Simulation summary

r²SCAN+rVV10 run on Cd2KLaS4 (space group R-3m) finished: volume per atom = 26.9 Å^3/atom
r²SCAN+rVV10 run on Fe2HgSe4 (space group I-42m) finished: calculated energy band gap = 0.43 eV
r2SCAN run on Ra3FeRuO7 (space group I4mm) (remark: the magnetic order is undecided) finished: largest atomic magnetic moment = 3.63 μB, saturation magnetization = 0.00 T, abs(P(E_F)) = 0.0 %, energetic preference for ferromagnetism over the lowest-lying alternative ordering = -20 meV per magnetic atom
r2SCAN run on H7Mg2Mn (space group P42nm) finished: crystal density = 2.52 g/cm³, E_hull (compound itself excluded from the hull) = -5 meV/atom, cohesive energy (E_coh) = 2.52 eV/atom
r2SCAN run on thorium diboride (space group P6/mmm) finished: magnetic moment per atom = 0.00 Bohr magnetons per atom
r²SCAN+U+rVV10 run on Cl4NiPd (space group P21/m) finished: formation energy per atom = -0.80 eV/atom
r²SCAN+rVV10 run on Na2Ba2OTe2 (space group Pccm) finished: magnetic moment per atom = 0.00 Bohr magnetons per atom
r²SCAN+rVV10 run on lithium thiogallate (space group P3121) finished: volume per atom = 19.3 Å^3/atom [observed: LiGaS2 (Pna21): volume = 20.01 Å³/atom (diffraction)]
PBE+U run on FFeMoO4 (space group C2/c) finished: volume per atom = 15.7 Å^3/atom
PBE run on AsNbRu (space group Pnma) finished: formation energy per atom = -0.49 eV/atom
r²SCAN+U+rVV10 run on Cd13Cl38LiTi6 (space group P1) finished: formation energy per atom = -1.50 eV/atom
PBE run on Cu3Au-type Mn3Sb finished: formation energy per atom = 0.12 eV/atom
HSE06 run on silver hexachloroplatinate (space group P-31m) finished: calculated smallest direct gap = 2.19 eV
r2SCAN run on Mn2Zn (space group I4/mmm) finished: volume per atom = 14.3 Å^3/atom
HSE06 run on silver bismuth sulfide (space group R-3m) finished: formation energy per atom = -0.26 eV/atom [observed: AgBiS2 (phase not stated): formation enthalpy = -118.6 kJ/mol (298 K, EMF)]
r²SCAN with spin-orbit coupling in second variation run on Rb2MnF6 (space group Fm-3m) finished: μ_orb of the most magnetic atom (r2SCAN) = -0.017 μB